DFT results

Compound & Symmetry & Theory & Magnetic moment [Bohr magnetons per atom] & experimental value \\
\hline
rhombohedral CrCl₃ & - & RPBE & 0.75 & saturation moment per atom 0.72 μB (in a saturating field, magnetometry) \\
LaGdPt₂Bi₂ & P4̄m2 & DFT (PBE) & 1.17 & - \\